First-principles data

crystal	space group	case	functional	result	lab value
Na5CoO2S	P4/mmm	-	r2SCAN	volume 18.4 Å³ per atom	volume 18.92 Å³/atom (diffraction)
MgZnSnF6	P312	negative charge carriers (e⁻)	r²SCAN + SOC	Seebeck coefficient at 900 K (doping 1e+18 per cm³) -610 μV/K; Seebeck coefficient at 900 K (doping 1e+19 per cm³) -414 μV/K; Seebeck coefficient at 900 K (doping 1e+20 per cm³) -232 μV/K; Seebeck coefficient at 900 K (doping 1e+21 per cm³) -123 μV/K	-